Calculated properties

Pd3IrGeSi3 (Pm, No. 6)
functional: PBEsol
mass density: 9.402 g/cm³
mean nearest-neighbor separation: 2.419 Å
a-axis length: 5.563 Å
length of lattice vector b: 3.471 Å
unit cell dimension c: 6.113 Å
lattice angle β of the conventional cell: 90.10 degrees

AlInCO (P63mc, No. 186)
functional: r2SCAN
remark: without LO-TO splitting
highest phonon wavenumber at q = 0 (without LO–TO splitting): 817 cm^-1

Ni2Pd4Fe3Si3 (P-3m1, No. 164)
functional: AM05
remark: doubtful: the average over energy may be far from the value at the Fermi level itself, and can even change the other way
near-Fermi-level density of states (DOS, window half-width ≈ 0.4 eV): 0.891 states/eV per atom

AlGa3P4 (Amm2, No. 38), under an applied pressure of 1.5 GPa
functional: SevenNet-l3i5 (machine-learned potential)
atomic volume: 20 Å3/atom

Hf4CN2 (Cmme, No. 67)
functional: PET-OMAD-S (machine-learned potential)
compression modulus: 211 GPa

MgS (P63mc, No. 186)
functional: r2SCAN
electron effective mass: 0.28 m_e

Pd2SeTe (P-6m2, No. 187), biaxially strained by -2% in the (0001) plane
functional: PET-MAD-S 1.6 (machine-learned potential)
atomic volume: 20 Å3/atom

CaPbHf2O6 (Pmm2)
functional: PBE+U
calculated band gap: 3.3 eV

RuZrPb2O6 (P4/mmm, No. 123)
functional: AM05
net spin moment: 0.2 μB/atom

Zn2As3I (C2/c, No. 15), +1.5% [010] uniaxial strain, lateral dimensions fixed
functional: HSE06@PBE
calculated E_g (direct): 1.867 eV

W2SSe3, atomically thin sheet
functional: LAK
remark: doubtful
EA: 3.3 eV

NiSi (Pmmn)
functional: PBEsol
atomic volume: 11 Å3/atom
measured: NiSi (Pnma): volume 12.10 Å³/atom (diffraction)

NbTaC (P-3m1, No. 164), biaxially strained by -1.5% in the (11-20) plane
functional: PET-OMat-S (machine-learned potential)
remark: without LO-TO splitting
highest phonon wavenumber at q = 0 (without LO–TO splitting): 646 cm^-1

MoTiS2Se2 (P3m1)
functional: PBE+D3(BJ)
formation energy per atom: -1.0 eV atom⁻¹

Ti3HfO8 (C222, No. 21), biaxially strained by -3% in the (100) plane
functional: LAK
calculated E_g (direct): 2.745 eV

Pd3Rb2Se4 (Fddd, No. 70), (001) biaxial strain, ε_∥ = +1.5%, ε_⊥ = 0
functional: PBEsol
mean nearest-neighbor separation: 2.720 Å
shortest center-to-vertex distance in the Se coordination polyhedron: 2.458 Å
maximum first-shell bond length around selenium: 2.466 Å

As2AlB3N6 (P3m1, No. 156)
functional: r²SCAN+D3(BJ)
a-axis length: 2.646 Å
unit cell dimension c: 21.14 Å
mass density: 3.798 g/cm³
mean nearest-neighbor separation: 1.755 Å
shortest center-to-vertex distance in the B coordination polyhedron: 1.528 Å
maximum first-shell bond length around boron: 1.528 Å

WSeTe (P63mc, No. 186)
functional: PBE0@PBE
calculated E_g (direct): 2.476 eV

h-ScN (P63/mmc), -1% uniaxial strain along [0001]
functional: PBEsol0
remark: doubtful: it includes the strain energy of another functional's geometry
elastic strain energy: 0.765 meV atom⁻¹

Mn3S2Te (P3m1, No. 156)
functional: PBE
remark: not the ground state
net spin moment: 2.4 μB/atom

SnSi4Ge5 (I-4m2), +1% uniaxial strain along [110]
functional: HSE06
calculated E_g (direct): 0.790 eV

Mg2AuAg (Fm-3m), +3% biaxial strain in the (111) plane, other dimensions held
functional: revPBE
near-Fermi-level density of states (DOS, window half-width ≈ 0.2 eV): 0.291 states/eV per atom
average Fermi velocity: 12.43 10⁵ m/s
average in-plane stress (tensile positive): 4.574 GPa

Zn2EuSb2 (P-3m1, No. 164), under an applied pressure of 6 GPa
functional: PBE
largest local spin magnetic moment μ_spin: 6.767 Bohr magnetons

BaSrPt2As2 (P-3m1)
functional: PET-OMAD-S (machine-learned potential)
remark: without LO-TO splitting
highest phonon wavenumber at q = 0 (without LO–TO splitting): 213 cm^-1